DFT results

With hybrid DFT (HSE06), we obtain for C6H8CdCl2N2 (P21/m, #11) a computed minimum vertical gap between the valence and conduction bands of 4.33 eV and a computed Eg (with SOC) of 4.21 eV.
With hybrid DFT (HSE06), we obtain for Tl2PbHgCl6 (R3, #146) a computed minimum vertical gap between the valence and conduction bands of 3.39 eV, a computed Eg (with SOC) of 2.61 eV and a computed lowest direct bandgap including spin-orbit interaction of 3.23 eV.
With hybrid DFT (HSE06), we obtain for Pb2ZnTeO6 (C2/m, #12) a computed minimum vertical gap between the valence and conduction bands of 3.50 eV, a computed Eg (with SOC) of 2.82 eV and a computed lowest direct bandgap including spin-orbit interaction of 3.50 eV.
With hybrid DFT (HSE06), we obtain for CaZnOS (Pnma) a computed minimum vertical gap between the valence and conduction bands of 3.94 eV and a computed Eg (with SOC) of 3.93 eV. Measurements on CaZnOS (P63mc) find an optical gap of 4.5 eV (the peak of the host exciton's band, not its onset, at 10 K, by luminescence excitation spectroscopy, on a powder). Measurements on CaZnOS (hexagonal, P63mc) find a band gap of 3.7 eV.
With hybrid DFT (HSE06), we obtain for Föppl-structure Li2O2 a computed minimum vertical gap between the valence and conduction bands of 4.44 eV and a computed Eg (with SOC) of 4.43 eV. Measurements on it find an optical gap of 3.0 eV (powder, 295 K, UV/Vis diffuse reflectance).
With hybrid DFT (HSE06), we obtain for Li3DyP2 (P-3m1) (remark: 4f levels left out) a computed minimum vertical gap between the valence and conduction bands of 1.76 eV.
Calculations on C12H14CaN8 (P21/c, #14) with r2SCAN+rVV10 yield a computed minimum vertical gap between the valence and conduction bands of 4.39 eV.
Calculations on Sr6Te5 (C2/m, #12) with hybrid DFT (HSE06) yield a computed minimum vertical gap between the valence and conduction bands of 0.68 eV, a computed Eg (with SOC) of 0.60 eV and a computed lowest direct bandgap including spin-orbit interaction of 0.67 eV.
Calculations on CaAg2GeF8 (P2/m, #10) with DFT (r2SCAN) yield a computed minimum vertical gap between the valence and conduction bands of 2.20 eV.
Calculations on Ac2Pa2O7 (Fd-3m) with DFT (r2SCAN) yield a computed minimum vertical gap between the valence and conduction bands of 0.42 eV and a computed Eg (with SOC) of 0.24 eV.
Calculations on Rb3LaSc2Te6 (C2/m) with r2SCAN+rVV10 yield a computed minimum vertical gap between the valence and conduction bands of 1.95 eV and a computed Eg (with SOC) of 1.15 eV.
Calculations on C17H19ClN2S (Pc, #7) with r2SCAN+rVV10 yield a computed minimum vertical gap between the valence and conduction bands of 4.29 eV.
Calculations on SrIrCl6 (C2/m, #12) with hybrid DFT (HSE06) yield a computed minimum vertical gap between the valence and conduction bands of 1.15 eV.
Calculations on La2InRhO6 (P21/c, #14) with hybrid DFT (HSE06) yield a computed minimum vertical gap between the valence and conduction bands of 3.09 eV and a computed Eg (with SOC) of 3.04 eV.
With hybrid DFT (HSE06), we obtain for YAtBr2 (C2/m, #12) a computed minimum vertical gap between the valence and conduction bands of 4.02 eV, a computed Eg (with SOC) of 3.10 eV and a computed lowest direct bandgap including spin-orbit interaction of 3.39 eV.
Calculations on C9H15NO8 (P21, #4) with hybrid DFT (HSE06) yield a computed minimum vertical gap between the valence and conduction bands of 4.33 eV and a computed Eg (with SOC) of 4.33 eV.